DFT results

rhombohedral Li2ZrTeO6 (R3) | DFT-PBE | volume 11.0 Å³/atom; vs measured: volume = 10.69 Å³/atom (diffraction)
hexagonal chromium niobium nitride (CrNbN2) (P-6m2), NM calculation | r2SCAN+rVV10 | volume 9.5 Å³/atom
orthorhombic ordered Hf0.5Ti0.5VSi2 (Pmm2), under an applied pressure of 10 GPa | DFT-PBEsol | volume 13.3 Å³/atom
4H-SnS2 (P63mc), -1.6% biaxial strain in the (0001) plane | PBE+D3(BJ) | volume 22.2 Å³/atom
Al2Se3 (R-3c) | CHGNet 0.3.0 (machine-learned potential) | volume 21.3 Å³/atom; vs measured: Al2Se3 (Cc): volume = 24.63 Å³/atom (diffraction)
SrZn2Sb2 (P-3m1), +3% uniaxial strain along [11-20] | DFT-PBEsol | volume 26.7 Å³/atom; vs measured: unstrained SrZn2Sb2 (P-3m1): volume = 27.06 Å³/atom (diffraction)
Au3In5Sn3Sb (Amm2), -1.5% biaxial strain in the (001) plane | DFT-PBEsol | volume 25.3 Å³/atom
monoclinic SnPbGe2Se4 (Pm), biaxially strained by +2.25% in the (001) plane | DFT (LDA) | volume 24.8 Å³/atom
delta-AuSn (P63/mmc), -3% biaxial strain in the (11-20) plane | WC | volume 22.1 Å³/atom; vs measured: unstrained AuSn (P63/mmc): volume = 22.35 Å³/atom (diffraction)
rhombohedral ordered Ge0.2Si0.8C (R3m) | GFN1-xTB (tight binding) | volume 11.5 Å³/atom
face-centered cubic Pt | PBE+rVV10L | volume 15.5 Å³/atom; vs measured: volume = 15.09 Å³/atom (diffraction)
rhombohedral ordered Na0.5Li0.5Ta0.5Nb0.5O3 (R3) | DFT-PBE | volume 11.6 Å³/atom
wurtzite ZnO, biaxially strained by +1.5% in the (0001) plane | rigid-ion Morse (force field) | volume 11.7 Å³/atom; vs measured: unstrained ZnO (P63mc): volume = 11.80 Å³/atom (diffraction)
Ba2CaTi3O9 (Amm2), -0.75% biaxial strain in the (001) plane | DFT-PBE | volume 12.8 Å³/atom
In4Sb2STe8 (C2/m) | r2SCAN+rVV10 | volume 31.2 Å³/atom
rhombohedral ordered PbZr0.5Ti0.5O3 (R3m), biaxially strained by -1% in the (0001) plane | DFT-r2SCAN | volume 13.4 Å³/atom
rhombohedral ordered W0.75Mo0.25 (R-3m) | DFT-PBEsol | volume 15.6 Å³/atom
defect chalcopyrite CdGa2Te4 (I-4), -0.75% uniaxial strain parallel to [001] | DFT-PBEsol | volume 31.2 Å³/atom; vs measured: unstrained CdGa2Te4 (I-4): volume = 31.32 Å³/atom (diffraction)
monoclinic tantalum oxide (Ta2O5) (C2/m) | DFT-PBEsol (remark: doubtful: it relaxed to a cell whose proportions differ from the given one's by over 8%) | volume 17.4 Å³/atom; vs measured: Ta2O5 (Pmmm): volume = 12.73 Å³/atom (diffraction)
Rb2NaFeF6 elpasolite | PBE+U | volume 16.0 Å³/atom; vs measured: volume = 15.15 Å³/atom (293 K, diffraction)
rhombohedral Bi3Sb2Te5 (R-3m), under an applied pressure of 1.5 GPa | PET-OMat-S (machine-learned potential) | volume 31.0 Å³/atom
tetragonal palladium sulfide (PdS2) (I41/amd) | DFT-PBE | volume 22.0 Å³/atom; vs measured: PdS2 (Pbca): volume = 18.99 Å³/atom (diffraction)
WNBr (P-6m2) | rVV10 | volume 15.4 Å³/atom
simple cubic Sn | DFT-PBEsol | volume 27.9 Å³/atom; vs measured: Sn (I41/amd): volume = 27.05 Å³/atom (diffraction)